DFT results

Compound	Space group	Case	Theory	Remark	Result	measured
Ir6Cu3AlIn2	No. 12	-	DFT (PBEsol)	-	volume 14 Å³/atom	-
Cu6Ga	No. 166	-	DFT (r2SCAN)	-	formation energy 0.0 eV/atom	-
BaPbHf2O6	No. 25	+6.75% shear strain between [001] and [010]	DFT (r2SCAN)	-	energy relative to the unstrained cell 15.72 meV/atom; shear stress 5.199 GPa	-
MgCd3Se3Te	No. 38	on the lattice of MgZn3Se3Te	DFT (PBEsol)	-	mean distance to the nearest neighbour 2.519 Å; mean distance from the Cd site to its 4 nearest neighbours 2.580 Å	-
CoMnNi4	Pm	-	PET-OMat-S (machine-learned potential)	without LO-TO splitting	highest zone-center phonon frequency 289 cm-1	-
C2H9N4O4P	Cc	-	r2SCAN+D3(BJ)	doubtful: the cell isn't fully relaxed	volume 9 Å³/atom	volume = 9.31 Å³/atom (293 K, diffraction)
MnZn2	No. 31	-	SevenNet-l3i5 (machine-learned potential)	-	formation energy 0.0 eV/atom	-
BaCoGa6	No. 123	at 15 GPa	PBEsol+DMFT	-	largest lasting moment of a d shell in the paramagnet 0.180 μB; largest instantaneous moment of a d shell 1.316 μB; mass enhancement of the quasiparticles 1.178	-
Li6TaBiO8	No. 42	-	r2SCAN+SOC	-	volume 10 Å³/atom	-
Na2ReF6	No. 164	-	DFT (PBEsol)	-	density 4.986 g/cm³; mean distance to the nearest neighbour 2.063 Å; lattice constant a 5.662 Å; lattice constant c 4.153 Å; mean distance from the Na site to its 12 nearest neighbours 2.732 Å	-
KAsTi2O6	No. 38	at 6 GPa	DFT (r2SCAN)	doubtful	mean electron effective mass 1.02 m_e	-
Nb2Re2S7Te	No. 6	+1.5% uniaxial strain along [010]	r2SCAN+D3(BJ)	-	mean electron effective mass 2.52 m_e	-
C7H7ClO4	No. 2	at 1 GPa	mBJ	-	theoretical band gap 3.2 eV	-
La3AsS3	No. 11	+1.6% uniaxial strain along [001]	hybrid DFT (HSE06)	-	lattice constant a 8.123 Å; lattice constant b 4.319 Å; lattice constant c 11.86 Å; density 4.779 g/cm³; mean distance to the nearest neighbour 2.859 Å; shortest distance from La to its first shell of neighbours 2.754 Å	-
Ti6Ga2O	No. 225	-	RPA@r2SCAN	-	formation energy -0.9 eV/atom	-
In5P4Sb	No. 119	-0.75% uniaxial strain along [001]	PET-MAD-S 1.6 (machine-learned potential)	-	volume 27 Å³/atom	-
scheelite-type LuPO4	-	-	PET-OMat-S (machine-learned potential)	-	volume 11 Å³/atom	LuPO4 (I41/amd): volume = 11.45 Å³/atom (diffraction)
TaNbAs2	No. 44	-2.4% biaxial strain in the (001) plane	PET-OMat-S (machine-learned potential)	-	volume 17 Å³/atom	-
CsYbSe2	No. 194	-	DFT (r2SCAN)	4f levels left out	hole mass (harmonic mean over directions) 0.556 m_e	-
CsPbBr3	No. 167	-	GW (G0W0@PBE)	-	theoretical band gap 3.1 eV	-
FeAl2B2	No. 127	-	DFT (PBEsol)	-	elastic constant C13 90.95 GPa; elastic constant C33 377.9 GPa; elastic constant C44 91.93 GPa; largest spin moment on one atom 0.090 μB; Poisson's ratio (Hill average) 0.232; longitudinal speed of sound in a polycrystal 9.142 km/s	-
PtCu3	No. 25	-3% uniaxial strain along [010], other dimensions held	DFT (PBEsol)	doubtful	refractive index at 193 nm 1.287	-
PuNi3	No. 221	-	AM05	doubtful	density of states within about 0.2 eV of the Fermi level 2.943 states/eV per atom; spin polarisation near the Fermi level 96.81 %; largest spin moment on one atom 4.416 μB	-
Pd5AuSn3	No. 193	at 2.5 GPa	hybrid DFT (HSE06)	-	volume 17 Å³/atom	-
Pd5InSb	No. 123	-	PET-OMAD-S (machine-learned potential)	without LO-TO splitting	highest zone-center phonon frequency 218 cm-1	-
Ag2Zn2AlGaTe6	No. 1	-	r2SCAN+D4	doubtful	hole mass (harmonic mean over directions) 0.624 m_e	-
FeBi2O6	No. 58	at 5 GPa	PBEsol+DMFT	-	largest lasting moment of a d shell in the paramagnet 2.496 μB; largest instantaneous moment of a d shell 2.844 μB	-
TiTaW3	Fmm2	-	DFT (r2SCAN)	-	volume 16 Å³/atom	-
Ca2Ag2ZnNi7	No. 6	-	DFT (PBEsol)	-	formation energy -0.1 eV/atom	-
Zr3Ta3Ir2	Pmm2	-	DFT (PBEsol)	-	lowest optical phonon at the zone centre (negative if imaginary) 90.32 cm⁻¹	-
GaAlPAs	No. 25	-3% biaxial strain in the (001) plane, other dimensions held	LMBJ	-	theoretical smallest direct gap 2.151 eV	-
Hf2FeAl	No. 123	-	DFT (PBEsol)	-	density of states within about 0.2 eV of the Fermi level 0.614 states/eV per atom; spin polarisation near the Fermi level 51.37 %; shear modulus (Hill average) 42.06 GPa; Young's modulus (Hill average) 114.3 GPa; elastic constant C11 212.1 GPa; elastic constant C12 87.93 GPa	-